Compound & Symmetry & Case & Theory & Remark & Result & observed \\
\hline
Ca2AlNbO6 & Fm-3m & - & HSE06 & - & calculated smallest direct gap 4.612 eV; shear modulus (Hill average) 113.7 GPa; Young's modulus (Hill average) 285.0 GPa; elastic constant C11 343.9 GPa; elastic constant C12 117.0 GPa; elastic constant C44 113.8 GPa & - \\
tetragonal CaTiO$_3$ perovskite & - & +1.5% uniaxial deformation along [110] & GW (G₀W₀@HSE06) & - & calculated smallest direct gap 4.337 eV & unstrained CaTiO3 (orthorhombic perovskite, Pnma): smallest direct gap 3.5 eV (Gamma-Gamma, approximate) \\
tialite (Al$_2$TiO$_5$) & - & (001) biaxial strain, ε = +2.4% & TASK & - & calculated smallest direct gap 3.947 eV & - \\
CoRh3Sb4S4 & R3 & - & LC-ωPBE & - & calculated smallest direct gap 6.164 eV & - \\
Ca1 Hf1 N2 & I4$_1$/amd, #141 & keeping the CaTiN$_2$ lattice & HSE06 & - & calculated smallest direct gap 0.603 eV & - \\
B2 F3 I3 & P$\bar{6}$, #174 & P = 1 GPa & evGW0@PBEsol & - & calculated smallest direct gap 4.910 eV & - \\
monoclinic Cu2SiS3 & Cc & at 2.5 GPa & r²SCAN0 & - & calculated smallest direct gap 3.738 eV & Cu2SiS3 (Cc) at ambient pressure: band gap 2.56 eV (powder) \\
Ni1 O3 Sr1 & P6$_3$mc, #186 & - & HSE06 & - & calculated smallest direct gap 3.260 eV & - \\
Ga1 O4 Ta1 & P1, #1 & - & HSE06 & - & calculated smallest direct gap 4.720 eV & - \\
Al4 As6 B1 In1 & Cm, #8 & keeping the InAl$_4$BP$_6$ lattice & HSE06 & - & calculated smallest direct gap 1.026 eV; median energy of the optical transitions 5.564 eV & - \\
Al4 As5 In2 Sb1 & P3m1, #156 & P = 4 GPa & AM05 & - & calculated smallest direct gap 0.624 eV & - \\
C18H10F3NO6S4 & P-1 & at 2 GPa & HSE06+D3(BJ) & doubtful: the cell isn't fully relaxed & calculated smallest direct gap 1.765 eV; hole mass (harmonic mean over directions) 5.296 m_e & - \\